DFT results

Pd$_{2}$In in C2/m was studied in PBEsol, where its cell volume per atom equals 16.1 A^3/atom.
Within PBEsol, Ti$_{4}$RuFe$_{3}$ in I4/mmm (-1.5% biaxial strain in the (001) plane) is found to have a density of states N(E) averaged over approximately E$_{F}$ ± 0.4 eV of 0.470 states/eV per atom, an energy relative to the unstrained structure of 9.194 meV per atom and an average in-plane stress (tensile positive) of -7.213 GPa.
Ti2TaMoC3 in P-1 (P-1 order with 60% unlike pairs) was studied in HSE06 (remark: doubtful: it includes the strain energy of another functional's geometry), where its formation energy per atom equals -0.74 eV per atom.
In the lab, unstrained Co2B (I4/mcm) shows a volume of 8.85 Å³/atom (diffraction). dicobalt boride in I4/mcm (-1.2% biaxial strain in the (001) plane) was studied in r2SCAN (remark: doubtful), where its cell volume per atom equals 8.5 A^3/atom.
Within N12, Ta$_{2}$TiSiC$_{4}$ in P3m1 (-2% biaxial strain in the (10-10) plane) is found to have a density of states N(E) averaged over approximately E$_{F}$ ± 0.2 eV of 0.416 states/eV per atom, an energy relative to the unstrained structure of 8.990 meV per atom and an average in-plane stress (tensile positive) of -5.849 GPa.
Li$_{14}$Mn$_{2}$O$_{9}$ in P$\bar{3}$ was studied in r2SCAN+rVV10, where its calculated E$_{gap}$ equals 2.54 eV.
MgCdHg2Se4 in P3m1 was studied in r2SCAN, where its formation energy per atom equals -0.67 eV per atom.
Hf$_{3}$SSe$_{2}$Te$_{3}$ in P3m1 was studied in rMS-RPBEl (remark: doubtful: it includes the strain energy of another functional's geometry), where its formation energy per atom equals -1.08 eV per atom.